Relaxed structures from a DFT study of B on Ca's site in CaF2 (Fm-3m)

They can include metastable forms and reference structures, such as a clean host or a free molecule. Learned potentials proposed many of the starting structures, and made any amorphous part.

A periodic cell (BCa19F40, net moment 1 μB), relaxed in DD-RSH-CAM with forces of up to 0.13 eV/Å left:
60
Lattice="-2.7192 5.4383 8.1575 8.1575 5.4383 2.7192 -8.1575 5.4383 -2.7192" pbc="T T T"
B -7.246 5.781 -2.258
F -4.103 4.078 -1.342
F -4.185 6.842 -1.343
Ca -2.713 2.696 -0.011
Ca -0.016 5.439 0.037
Ca -2.661 8.253 0.028
Ca -5.284 5.437 0.106
F 1.501 10.093 1.06
F -6.758 6.807 1.194
F -1.349 4.137 1.328
F -4.023 6.83 1.338
F -4.148 9.562 1.321
F 1.362 4.02 1.38
F -4.046 4.089 1.367
F 4.034 4.163 1.369
F 1.335 6.997 1.402
F -1.325 6.735 1.48
F -1.534 9.319 1.634
Ca -2.712 5.434 2.735
Ca 2.688 5.487 2.717
F 7.893 5.519 2.703
Ca -5.413 8.198 2.67
Ca -2.728 10.913 2.697
Ca -0.116 2.764 2.755
Ca -0.131 8.097 2.861
F -9.323 9.239 3.886
F 1.38 9.496 3.942
F -1.375 4.14 4.033
F -4.057 6.842 3.961
F 3.973 6.815 4.044
F -4.096 9.583 4.045
F 1.323 4.067 4.087
F 1.294 6.762 4.107
F -6.71 9.55 4.104
F -4.09 12.259 4.095
F -1.369 9.573 4.186
F -1.333 12.265 4.191
F 6.548 7.042 4.325
F -1.377 6.83 4.389
Ca 2.743 8.156 5.417
Ca -2.863 8.273 5.388
Ca 0.019 10.893 5.403
Ca 0.038 5.338 5.475
Ca -5.448 10.933 5.46
Ca -2.753 13.606 5.459
F -4.283 7.064 6.552
F 4.081 9.546 6.715
F 1.379 9.582 6.735
F 1.388 12.271 6.693
F 1.369 6.872 6.776
F -1.367 9.263 6.828
F -4.086 9.636 6.794
F -1.311 12.031 6.875
F -4.087 12.223 6.88
F -0.959 6.29 7.628
Ca 2.778 10.917 8.148
Ca 0.063 13.543 8.075
Ca 0.164 8.309 8.155
F 3.861 9.332 9.282
F 1.289 12.224 9.472

A periodic cell (BCa19F40, charge -4, net moment 1 μB), relaxed in DD-RSH-CAM:
60
Lattice="-2.7192 5.4383 8.1575 8.1575 5.4383 2.7192 -8.1575 5.4383 -2.7192" pbc="T T T"
B -7.2 5.454 -1.694
F -5.779 7.771 -0.322
Ca -2.843 2.692 -0.053
Ca -2.835 8.192 -0.059
Ca -5.406 5.445 0.037
F -1.469 4.137 1.164
F -1.468 6.751 1.165
F 1.16 4.128 1.268
F 3.972 6.741 1.324
F 1.164 6.765 1.268
F -4.234 9.579 1.309
F -4.073 4.105 1.387
F -4.071 6.789 1.386
F -1.694 9.272 1.545
F -6.903 6.731 1.577
F 2.384 8.563 2.398
Ca 0.094 2.519 2.63
Ca -2.692 5.447 2.62
Ca 2.567 5.439 2.638
Ca -5.5 8.159 2.615
Ca 0.097 8.369 2.634
Ca -2.711 10.882 2.659
F -9.326 9.319 3.771
F -1.407 4.078 3.901
F -1.405 6.827 3.894
F 3.92 6.749 4.032
F -4.107 6.785 3.994
F -4.065 9.5 3.967
F -6.726 9.552 4.004
F -4.061 12.262 3.973
F 1.239 4.098 4.061
F 1.244 6.783 4.063
F -1.384 12.221 4.149
F -1.394 9.561 4.151
F 6.454 7.059 4.268
F 1.243 9.579 4.303
Ca 2.658 8.17 5.339
Ca -5.379 10.884 5.32
Ca -0.047 5.444 5.394
Ca -2.732 8.132 5.392
Ca -2.731 13.64 5.396
Ca -0.066 10.884 5.565
F -1.17 7.01 6.482
F -4.282 6.972 6.614
F -4.006 9.573 6.634
F -4.022 12.212 6.644
F 1.429 6.793 6.735
F 4.051 9.539 6.714
F -6.59 9.566 6.662
F -6.607 12.179 6.673
F -1.381 9.539 6.836
F -1.392 12.225 6.829
F 1.341 9.495 6.875
F 1.335 12.288 6.877
Ca -2.805 10.885 8.073
Ca 2.686 10.887 8.163
Ca -0.103 7.998 8.275
Ca -0.101 13.772 8.278
F 3.881 9.372 9.336
F 1.256 9.575 9.475

A periodic cell (BCa19F40, charge -4, net moment 3 μB), relaxed in DD-RSH-CAM with forces of up to 0.10 eV/Å left:
60
Lattice="-2.7192 5.4383 8.1575 8.1575 5.4383 2.7192 -8.1575 5.4383 -2.7192" pbc="T T T"
B -7.275 5.442 -1.744
F -5.834 7.721 -0.382
Ca -2.83 2.694 -0.053
Ca -2.82 8.193 -0.057
Ca -5.431 5.449 0.015
F -1.47 4.138 1.161
F -1.467 6.747 1.162
F 1.159 4.134 1.282
F 3.968 4.135 1.329
F 3.966 6.743 1.335
F 1.162 6.764 1.279
F -4.243 9.575 1.308
F -4.085 4.099 1.368
F -4.082 6.8 1.367
F -6.897 6.746 1.594
F -1.717 9.239 1.581
F 2.332 8.609 2.343
Ca -2.699 5.448 2.613
Ca 2.568 5.442 2.643
Ca -5.489 8.156 2.641
Ca 0.078 2.526 2.653
Ca 0.082 8.365 2.656
Ca -2.707 10.882 2.657
F -9.299 9.294 3.756
F -1.397 4.079 3.889
F -1.395 6.825 3.885
F -4.099 6.784 3.99
F 3.915 6.757 4.031
F -4.058 9.504 3.972
F -6.72 9.558 4.009
F -4.055 12.26 3.976
F 1.249 4.093 4.062
F 1.253 6.788 4.064
F -1.389 9.566 4.164
F -1.381 12.215 4.159
F 6.441 7.084 4.296
F 1.245 9.568 4.315
Ca -5.367 10.884 5.329
Ca -0.048 5.445 5.395
Ca -2.725 8.123 5.388
Ca 2.668 8.175 5.359
Ca -2.725 13.648 5.389
Ca -0.056 10.885 5.576
F -1.148 7.028 6.475
F -4.291 6.987 6.603
F -3.991 9.57 6.636
F -4.003 12.215 6.645
F 1.435 6.789 6.74
F 4.06 9.54 6.708
F -6.581 9.556 6.659
F -6.59 12.194 6.673
F -1.375 9.539 6.849
F -1.385 12.222 6.842
F 1.343 9.491 6.892
F 1.337 12.293 6.897
Ca -2.802 10.885 8.079
Ca 2.692 10.887 8.161
Ca -0.083 8.007 8.255
Ca -0.081 13.759 8.258
F 3.871 9.356 9.323
